Computed values

## TlCr3O8 (C2/m)
HSE results
volume: 16 Å³/atom

## Zn₃SeS₂ (P3m1)
r²SCAN results
volume: 21 Å³/atom

## Hf₄PdCu (P4/mmm)
r²SCAN results
volume: 19 Å³/atom

## NiCuAl (Cmcm)
r²SCAN results
volume: 12 Å³/atom

## Hg₇Cd₄ (P6̄m2)
r2SCAN+rVV10 results
volume: 23 Å³/atom

## YbAuSi (Imm2)
r2SCAN+rVV10 results
volume: 19 Å³/atom
lab value: volume 19.49 Å³/atom (diffraction)

## O3-NaRhO₂
r²SCAN results
volume: 11 Å³/atom
lab value: volume 10.75 Å³/atom (diffraction)

## PrLuO₃ perovskite
r²SCAN results
volume: 14 Å³/atom

## ordered AgAlSe₁.₅S₀.₅ (C2)
r²SCAN results
volume: 24 Å³/atom

## FeNi₂ (I4₁/amd)
r²SCAN results
volume: 11 Å³/atom

## Sc₃Mg₄Al (P4mm)
r²SCAN results
volume: 22 Å³/atom

## Mn₄Co₈Ga₃Si (R3̄m)
r²SCAN results
volume: 11 Å³/atom

## Cd₂ZnO₃ (Imm2)
HSE06+D3 results
volume: 14 Å³/atom

## TaMn₃Ni₁₂ (Im3̄m)
r²SCAN results
volume: 11 Å³/atom

## Ti₄Cu₂In₅ (I4/mmm)
r²SCAN results
volume: 19 Å³/atom

## ordered Zr₀.₅Ti₀.₅B₂ (P6/mmm)
r2SCAN+rVV10 results
volume: 9 Å³/atom